First-principles data

DFT-r2SCAN gives HfTi8PbSi2C6 (space group R3m) an average volume per atom of 12.9 Å³/atom.
DFT-r2SCAN gives BaVO3 (space group Pm-3m) a largest local moment of 0.87 μ_B, a volume magnetization μ0M of 0.19 T, a magnitude of the spin polarization at the Fermi level of 100 % and an energy advantage of parallel spin alignment over the best alternative arrangement of 13 meV per magnetic atom.
DFT-r2SCAN predicts that aluminum phosphate (space group P2) has an average volume per atom of 14.2 Å³/atom. Measurements on AlPO4 (P3121) find a volume of 12.89 Å³/atom (diffraction).
DFT-r2SCAN predicts that the FeIr2Be (110) surface (space group Fm-3m) has a work function φ of 5.01 eV.
r2SCAN with spin-orbit coupling in second variation predicts that WMn5Al2 (space group P4/mmm) has a μ_orb of the most magnetic atom (r2SCAN) of -0.001 μ_B.
DFT-r2SCAN predicts that SrYSnSb3 (space group P3m1) has a magnetic moment of 0.00 Bohr magnetons per atom.
r2SCAN+U gives MnFe3F12 (space group C2/c) a D_calc of 3.72 g/cm^3 and a signed distance to the hull of all other phases (positive above) of 14 meV per atom.
DFT-r2SCAN gives Ag2Zn2O3(O2) (space group P-4m2) a D_calc of 5.83 g/cm^3, a signed distance to the hull of all other phases (positive above) of 77 meV per atom, a cohesive energy (E_coh) of 3.27 eV atom⁻¹ and a density of states at the Fermi level of 0.17 per eV per atom.
r2SCAN+rVV10 gives AlWO5 (space group P-421m) a formation enthalpy of -2.49 eV atom⁻¹.
r2SCAN+U predicts that Cu3NiO4 (space group P-1) has an average volume per atom of 10.0 Å³/atom.
r2SCAN+rVV10 predicts that Zr2SnO5 (space group Cmcm) has a computed smallest direct band-gap energy Eg,dir of 1.58 eV.
r2SCAN+rVV10 predicts that rocksalt lanthanum arsenide has a magnetic moment of 0.00 Bohr magnetons per atom.